Computed values

Na3TaSSe3 (R3m) | PBEsol (remark: without LO-TO splitting) | highest-frequency Γ mode without LO–TO splitting 419 cm-1
VGeO4 (I-4), -2% uniaxial deformation along [001] | r²SCAN (remark: without LO-TO splitting) | highest-frequency Γ mode without LO–TO splitting 908 cm-1
ScLa2Ga3 (P4/mmm) | vdW-DF3-opt1 (remark: without LO-TO splitting) | highest-frequency Γ mode without LO–TO splitting 188 cm-1
Ga5P3Sb2 (Imm2) | PBEsol (remark: without LO-TO splitting) | highest-frequency Γ mode without LO–TO splitting 368 cm-1
AuIn (I4_1/amd) | r²SCAN (remark: without LO-TO splitting) | highest-frequency Γ mode without LO–TO splitting 136 cm-1
Cd4MgSeTe4 (R3m) | PBEsol (remark: without LO-TO splitting) | highest-frequency Γ mode without LO–TO splitting 266 cm-1
Cu3Au-type Pt3Pb | PET-OMat-S (machine-learned potential) (remark: without LO-TO splitting) | highest-frequency Γ mode without LO–TO splitting 145 cm-1
Sr2N2F (C2/c) | PBEsol (remark: without LO-TO splitting) | highest-frequency Γ mode without LO–TO splitting 1252 cm-1
BaNiZnCl6 (P312) | PBEsol (remark: without LO-TO splitting) | highest-frequency Γ mode without LO–TO splitting 274 cm-1
Sc3HfSn2C2 (P3m1) | SevenNet-l3i5 (machine-learned potential) (remark: without LO-TO splitting) | highest-frequency Γ mode without LO–TO splitting 479 cm-1
ZrCl4 (I-42m), at 8 GPa | SevenNet-l3i5+D3(BJ) (machine-learned potential) (remark: without LO-TO splitting) | highest-frequency Γ mode without LO–TO splitting 431 cm-1
Sn2Pb2CGe3 (Pmm2) | HISS (remark: without LO-TO splitting) | highest-frequency Γ mode without LO–TO splitting 452 cm-1
germanium disulfide (I-42d) | HISS (remark: without LO-TO splitting) | highest-frequency Γ mode without LO–TO splitting 430 cm-1
orthorhombic silver aluminate, under uniaxial strain of +4.5% in the [001] direction, other dimensions fixed | PBEsol (remark: without LO-TO splitting) | highest-frequency Γ mode without LO–TO splitting 787 cm-1; vs lab value: unstrained AgAlO2 (3-layer polytype, R-3m): highest zone-centre phonon 711 cm⁻¹ (powder, Raman)
1T-hafnium diselenide, [1-100]–[11-20] shear strain: +1.2% | rev-vdW-DF2 (remark: without LO-TO splitting) | highest-frequency Γ mode without LO–TO splitting 215 cm-1
rock-salt InN (Fm-3m), -2.4% biaxial strain in the (110) plane, other dimensions held | r²SCAN (remark: without LO-TO splitting) | highest-frequency Γ mode without LO–TO splitting 365 cm-1; vs lab value: InN (F-43m): highest zone-centre phonon 457 cm⁻¹ (film, Raman scattering)
LaPdGeC (P4/nmm) | MACE-MPA-0 (machine-learned potential) (remark: without LO-TO splitting) | highest-frequency Γ mode without LO–TO splitting 584 cm-1
SrCa3Ge2O8 (Pm) | HSE06 (remark: without LO-TO splitting) | highest-frequency Γ mode without LO–TO splitting 696 cm-1
Ti6HfAl (P-6m2) | HSE06 (remark: without LO-TO splitting) | highest-frequency Γ mode without LO–TO splitting 284 cm-1
RuPSe (P2_1/c), under 3 GPa pressure | PET-MAD-S 1.6 (machine-learned potential) (remark: without LO-TO splitting) | highest-frequency Γ mode without LO–TO splitting 381 cm-1
TaNb3Mo4 (Pmm2) | PBEsol (remark: without LO-TO splitting) | highest-frequency Γ mode without LO–TO splitting 274 cm-1
famatinite InGa3As4, under 1.5 GPa pressure | r²SCAN (remark: without LO-TO splitting) | highest-frequency Γ mode without LO–TO splitting 274 cm-1
PtRuCuAl3 (Pmm2) | PET-OMAD-S (machine-learned potential) (remark: without LO-TO splitting) | highest-frequency Γ mode without LO–TO splitting 370 cm-1
KRhTe2 (R-3m) | PBEsol (remark: without LO-TO splitting) | highest-frequency Γ mode without LO–TO splitting 201 cm-1